Sn2NiMgO6 in R3, #146 by r2SCAN+rVV10 (remark: doubtful) -> hole mass (harmonic mean over directions) 2.199 m_e
FeI3 in R-3, #148 by r2SCAN+rVV10 -> largest spin moment on one atom 3.855 μB
WB2 in R-3m, #166 by GGA-PBEsol -> energy of formation -0.4 eV per atom
NaAuC2 in P4/mmm by DD-RSH-CAM -> theoretical band gap 2.8 eV
Pt4K2SeS5 in Cm, #8, keeping the Rb2Pt4SeS5 lattice by r2SCAN meta-GGA -> mean electron mass 0.48 electron masses
CsCl-type USb by WC -> density of states within about 0.2 eV of the Fermi level 2.294 states/eV per atom, mean Fermi velocity 1.255 10⁵ m/s, spin polarisation near the Fermi level 81.18 %, largest spin moment on one atom 2.305 μB [experiment: USb (Fm-3m): ordered moment 2.8 μB (for U)]
C2H8N2 in P2_1/c, #14, under 2 GPa pressure by rVV10 -> mean electron mass 0.58 electron masses
SnWS3Se in Pm, #6 by rev-vdW-DF2 -> energy of formation -0.5 eV per atom
MoC in P63/mmc by MACE-MPA-0 (machine-learned potential) -> energy relative to the WC type structure 249.4 meV/atom
IrF4 in Fdd2, #43, (100) in-plane biaxial strain of -0.5% by HSE06 hybrid DFT -> largest spin moment on one atom 0.738 μB
Ruddlesden–Popper Sr3Ti2O7 in I4/mmm, -4.5% biaxial strain in the (110) plane, other dimensions held by GGA-PBEsol -> theoretical band gap 1.9 eV [experiment: unstrained Sr3Ti2O7 (I4/mmm): band gap 3.44 eV (powder, 295 K, diffuse reflectance)]
NiMnCoFe3 in P4mm, #99 by GGA-PBEsol -> net moment 1.8 μB per atom
InGa2 in I4/mmm, +1% biaxial strain in the (001) plane by r2SCAN+SOC (remark: doubtful: the k-mesh, or the interpolation on it, may be too coarse) -> energy relative to the unstrained cell 1.789 meV/atom, mean in-plane stress, positive in tension 0.918 GPa
ZrAg2MgSe4 in I-4, #82, (001) in-plane biaxial strain of +2.4% by HSE06 hybrid DFT -> theoretical band gap 2.5 eV
Ni3TiSi2 in P-6m2, #187 by MACE-MPA-0 (machine-learned potential) (remark: without LO-TO splitting) -> top optical phonon 408 cm⁻¹
Cd5BeS2Te4 in P3m1, #156 by GGA-PBEsol -> bulk modulus 48 GPa